LaMg2Pd (Cmcm, No. 63) was studied in r²SCAN, where its density equals 5.13 g/cm³, its energy above competing phases equals -29 meV/atom, its cohesive energy equals 3.40 eV/atom and its states at Fermi level equals 0.52 per eV per atom.

When Ti5RhSb2 (I4/mcm) is measured, the volume is 18.26 Å³/atom (diffraction). Ti5RhSb2 (I4/mcm, No. 140) was studied in r²SCAN, where its volume equals 17.9 Å³ per atom.

Within r²SCAN, Heusler Co2VSi is found to have a density of 7.33 g/cm³, an energy above competing phases of -59 meV/atom, a cohesive energy of 5.16 eV/atom and a states at Fermi level of 0.67 per eV per atom.

Within derived from r2SCAN and from the RPA on formation and cohesion (on r2SCAN's orbitals), NiAs-type scandium monotelluride (P6_3/mmc, No. 194) is found to have an excess of the RPA's formation energy over the functional's of 0.052 eV per atom.

Gd2Ni(SO4)2(TeO3)2 (P-1, No. 2) was studied in r2SCAN+U (remark: the magnetic order is undecided), where its magnetisation equals 0.64 T and its lead of parallel spins over the best other order equals 0.0 meV per magnetic atom.

Within r2SCAN+rVV10, the (1-10) surface of (C4H4N2)(C2I2) (P-1, No. 2) is found to have a surface energy of 0.11 J/m².

Within r²SCAN, the (0001) surface of Fe5Ni2 (R-3m) is found to have a surface energy of 2.35 J/m².

K2AlH5 (P4/mmm, No. 123) was studied in r²SCAN, where its bulk modulus equals 22 GPa.

Within r2SCAN+rVV10, the (10-10) surface of NiAs-type titanium arsenide (P6_3/mmc, No. 194) is found to have a surface energy of 1.51 J/m².

sodium octahydrotriborate (Pmn2_1, No. 31) was studied in r2SCAN+rVV10, where its net magnetic moment equals 0.00 μB per atom.

The (101) surface of YZr4N4 (C2/m, No. 12) was studied in r²SCAN, where its surface energy equals 1.46 J/m².

The (110) surface of MgPt (P2_13, No. 198) was studied in r²SCAN, where its surface energy equals 1.37 J/m².

Within r2SCANh, In3VO6 (R-3, No. 148) is found to have a computed least direct gap of 1.33 eV and a density of 6.65 g/cm³.

MoPt (Pmma) was studied in r²SCAN, where its energy given off on taking up solid S equals 1.35 eV per S atom and its mass that the first step takes up as S equals 11.0 %.

Within r²SCAN, the (111) surface of MnCo2Ga4 (P4/mmm) is found to have a surface energy of 1.50 J/m².

chalcopyrite CuGaTe2 (I-42d) was studied in r2SCAN+rVV10, where its relative energy of the α-NaFeO2-type form equals 208 meV per atom.

LiBeP (P4/nmm, No. 129) was studied in derived from diffusion Monte Carlo on cohesion (with LDA's fixed nodes) and from the RPA on formation and cohesion (on r2SCAN's orbitals), where its shortfall of the RPA's cohesive energy equals 0.08 eV per atom.

SrWN3 (P21/c) was studied in G0W0 from r2SCAN, where its computed excess of the least direct gap over the band gap by G0W0, before the exciton equals 0.15 eV.

beta-magnesium sulfate was studied in r²SCAN, where its net magnetic moment equals 0.00 μB per atom.

Within HSE06 with spin-orbit coupling, InGeSe (R-3m) is found to have a computed band gap of 0.75 eV.

Ca2NiIrO6 (P2_1/c, No. 14) was studied in r²SCAN, where its net magnetic moment equals 0.00 μB per atom.

Cu2ZnSnTe2Se2 (C2, No. 5) was studied in HSEsol, where its computed least direct gap equals 0.66 eV, its computed band gap with spin-orbit coupling equals 0.50 eV, its density equals 5.98 g/cm³ and its energy above competing phases equals 20 meV/atom.

Within r2SCANh, Sr2FeAlO6 (P4/mmm, No. 123) is found to have a density of 5.41 g/cm³ and an energy above competing phases of 53 meV/atom.

wolframite-type magnesium molybdate (P2/c, No. 13) was studied in r²SCAN, where its net magnetic moment equals 0.00 μB per atom.

The (211) surface of Ti3Sn (Pm-3m) was studied in r²SCAN, where its surface energy equals 1.68 J/m².

CoAl2 (Fd-3m, No. 227) was studied in r²SCAN, where its shear modulus equals 85 GPa and its Young's modulus equals 212 GPa.

The (10-14) surface of Ir2Si3 (R-3c, No. 167) was studied in r²SCAN, where its surface energy equals 1.18 J/m².

Ti4PbC3 (R-3m, No. 166) was studied in r²SCAN, where its formation energy equals -0.83 eV per atom.

Ti2IrAl3 (P63/mmc) was studied in r²SCAN, where its largest atomic moment equals 0.91 μB, its magnetisation equals 0.29 T, its size of the spin polarisation at Fermi level equals 30 % and its lead of parallel spins over the best other order equals 24 meV per magnetic atom.

Within r²SCAN, Pr2PbH2 (I4/mmm) (no spin) is found to have a volume of 20.2 Å³ per atom.

Within r²SCAN, the (111) surface of Mg3N2 (Ia-3) is found to have a surface energy of 1.24 J/m².

Within r2SCAN+U, BiCo3O8 (P4_1, No. 76) is found to have a formation energy of -0.87 eV per atom.